Calculated properties

| Crystal | Space group | Case | Theory | Remark | Result | measured |
|---|---|---|---|---|---|---|
| FeTaTe<sub>4</sub> | P-6m2 | - | rev-vdW-DF2 | - | density of states within about 0.2 eV of the Fermi level 0.798 states/eV per atom; spin polarisation near the Fermi level -18.30 %; largest spin moment on one atom 1.783 μB | - |
| GaAlNAs | Pmm2 | - | PBE+D3(BJ) | - | density of states within about 0.2 eV of the Fermi level 0.147 states/eV per atom | - |
| Fe<sub>3</sub>AlSi | Pm-3m | - | GGA-PBEsol | doubtful | density of states within about 0.2 eV of the Fermi level 0.636 states/eV per atom; spin polarisation near the Fermi level 0.39 % | - |
| ScBSe3 | I-4m2 | +1.5% biaxial strain in the (001) plane | GGA-PBE | doubtful | density of states within about 0.2 eV of the Fermi level 0.220 states/eV per atom | - |
| Mo3Cr3Si2 | R32 | +3% uniaxial strain along [0001] | GGA-PBE | - | density of states within about 0.2 eV of the Fermi level 0.668 states/eV per atom; energy relative to the unstrained cell 11.14 meV/atom; uniaxial stress, positive in tension 8.868 GPa | - |
| ScAgC<sub>2</sub> | P4/nmm | pressurized to 6 GPa | GGA-PBE | - | density of states within about 0.2 eV of the Fermi level 0.197 states/eV per atom | - |
| Sc<sub>2</sub>PCl | Fmmm | pressurized to 3 GPa | DFT-LDA | - | density of states within about 0.2 eV of the Fermi level 0.692 states/eV per atom | - |
| corundum-type V<sub>2</sub>O<sub>3</sub> | - | +2% [1-100] uniaxial strain, lateral dimensions fixed | GGA-PBE | - | density of states within about 0.2 eV of the Fermi level 0.977 states/eV per atom; largest spin moment on one atom 1.126 μB; energy relative to the unstrained cell 3.580 meV/atom; uniaxial stress, positive in tension 5.623 GPa | unstrained V2O3 (R-3c): ordered moment 1.2 μB (for V) |
| VNbO<sub>4</sub> | Cmmm | - | r2SCAN+rVV10 | - | density of states within about 0.2 eV of the Fermi level 0.403 states/eV per atom; spin polarisation near the Fermi level 89.12 %; largest spin moment on one atom 1.697 μB | - |
| PdZnAl6 | Pmmm | - | LDA (VWN) | - | density of states within about 0.2 eV of the Fermi level 0.347 states/eV per atom | - |
| TiPd<sub>2</sub>Te<sub>4</sub>Se<sub>2</sub> | P3m1 | - | GGA-PBE | - | density of states within about 0.2 eV of the Fermi level 0.525 states/eV per atom | - |
| L11 PtAg | R-3m | - | GGA-PBEsol | - | density of states within about 0.2 eV of the Fermi level 0.399 states/eV per atom; mean Fermi velocity 8.399 10⁵ m/s; shear modulus (Hill average) 66.06 GPa; Young's modulus (Hill average) 178.5 GPa; energy relative to the P63/mmc structure -10.02 meV/atom; Poisson's ratio (Hill average) 0.351 | - |
| Ge2In2Te5 | P-3m1 | - | DFT-LDA | doubtful | density of states within about 0.2 eV of the Fermi level 0.218 states/eV per atom | - |
| MnFeNi<sub>2</sub> | C2/m | uniaxially strained by +2% along [100] | AM05 | not the ground state | density of states within about 0.2 eV of the Fermi level 1.527 states/eV per atom; mean Fermi velocity 2.186 10⁵ m/s; spin polarisation near the Fermi level 3.03 %; largest spin moment on one atom 2.222 μB | - |
| NbTi<sub>3</sub>Si<sub>2</sub>Ge<sub>2</sub> | Pmm2 | - | GGA-PBE | - | density of states within about 0.2 eV of the Fermi level 0.536 states/eV per atom | - |
| B2 LuIr | - | under biaxial strain of +1% in the (001) plane | WC | doubtful | density of states within about 0.2 eV of the Fermi level 0.267 states/eV per atom; mean Fermi velocity 2.575 10⁵ m/s | - |
| ordered In<sub>0.5</sub>Ga<sub>0.25</sub>Al<sub>0.25</sub>Sb | P3m1 | - | r2SCAN meta-GGA | doubtful | density of states within about 0.2 eV of the Fermi level 0.017 states/eV per atom | - |
| Hf2Au | I4/mmm | - | r2SCAN+rVV10 | - | density of states within about 0.2 eV of the Fermi level 0.305 states/eV per atom; mean Fermi velocity 5.553 10⁵ m/s | - |
| Ga<sub>2</sub>Se<sub>2</sub>Te | R-3m | constrained to the Sb<sub>2</sub>Se<sub>2</sub>Te lattice | rVV10 | - | density of states within about 0.2 eV of the Fermi level 0.543 states/eV per atom | - |
| FePt<sub>2</sub>Ni<sub>3</sub> | P4/mmm | under biaxial strain of +1% in the (001) plane | GGA-PBEsol | - | density of states within about 0.2 eV of the Fermi level 1.324 states/eV per atom; spin polarisation near the Fermi level -54.97 %; largest spin moment on one atom 2.759 μB; energy relative to the unstrained cell 1.906 meV/atom; mean in-plane stress, positive in tension 2.339 GPa | - |
| B2Fe2Zn | Cmmm | - | r2SCAN meta-GGA | - | density of states within about 0.2 eV of the Fermi level 0.560 states/eV per atom; spin polarisation near the Fermi level -19.83 %; largest spin moment on one atom 1.581 μB | - |
| Co2Pd | P-3m1 | - | GGA-PBEsol | - | density of states within about 0.2 eV of the Fermi level 0.851 states/eV per atom; mean Fermi velocity 3.796 10⁵ m/s; spin polarisation near the Fermi level -60.27 %; largest spin moment on one atom 1.761 μB | - |
| YRuBi | F-43m | - | GGA-PBEsol | - | density of states within about 0.2 eV of the Fermi level 1.276 states/eV per atom; mean Fermi velocity 3.267 10⁵ m/s; shear modulus (Hill average) 36.50 GPa; Young's modulus (Hill average) 97.71 GPa; elastic constant C11 167.2 GPa; elastic constant C12 67.73 GPa | - |
| TiC | P3m1 | - | DFT-LDA | - | density of states within about 0.2 eV of the Fermi level 0.519 states/eV per atom | - |
| Fe<sub>3</sub>Co<sub>4</sub>Pt | I4/mmm | - | r2SCAN meta-GGA | - | density of states within about 0.2 eV of the Fermi level 0.456 states/eV per atom; spin polarisation near the Fermi level -51.32 %; largest spin moment on one atom 3.076 μB | - |
| HfMoN2 | P-6m2 | - | r2SCAN meta-GGA | - | density of states within about 0.2 eV of the Fermi level 0.563 states/eV per atom; mean Fermi velocity 2.833 10⁵ m/s | - |
| MnFeAs | P-62m | - | DFT-LDA | - | density of states within about 0.2 eV of the Fermi level 0.779 states/eV per atom; spin polarisation near the Fermi level -66.32 %; largest spin moment on one atom 2.921 μB | MnFeAs (Cu2Sb type, P4/nmm): ordered moment 3.6 μB (for Mn, M(II) site, mainly Mn) |
| LuNbSe<sub>4</sub> | P-6m2 | - | TPSS | - | density of states within about 0.2 eV of the Fermi level 1.056 states/eV per atom | - |
| PbSi<sub>4</sub>C<sub>4</sub>Sn | P3m1 | (0001) biaxial strain, ε<sub>∥</sub> = +2.4%, ε<sub>⊥</sub> = 0 | rSCAN | - | density of states within about 0.2 eV of the Fermi level 0.164 states/eV per atom | - |
| Ir | - | - | GGA-PBE | - | density of states within about 0.2 eV of the Fermi level 0.961 states/eV per atom; mean Fermi velocity 7.580 10⁵ m/s; shear modulus (Hill average) 219.6 GPa; Young's modulus (Hill average) 544.9 GPa; elastic constant C11 585.0 GPa; elastic constant C12 233.4 GPa | shear modulus 208 GPa (293 K), Young's modulus 517 GPa (polycrystal, annealed), C11 599.47 GPa (single crystal, 298 K), C12 242 GPa (single crystal, 300 K) |
| TiN | - | under biaxial strain of -0.75% in the (110) plane | RPBE | - | density of states within about 0.2 eV of the Fermi level 0.419 states/eV per atom; mean Fermi velocity 7.084 10⁵ m/s | - |
| Hf<sub>6</sub>BSnSi | P-6 | - | GGA-PBEsol | - | density of states within about 0.2 eV of the Fermi level 0.511 states/eV per atom | - |